Computed values

PBEsol predicts that Ba3NiNb2O9 (space group P-3m1) (-0.75% uniaxial strain along [11-20]) has a largest local magnetic moment (spin contribution) of 1.558 Bohr magnetons, a strain energy per atom of 0.576 meV per atom and a σ (uniaxial, tension positive) of -1.666 GPa. Experimentally, unstrained Ba3NiNb2O9 (P-3m1) has an ordered moment of 1.81 μB (for Ni, 2 K, neutron powder diffraction).
HSE06 gives trigonal RbCuInF6 (space group #149) a largest local magnetic moment (spin contribution) of 0.789 Bohr magnetons.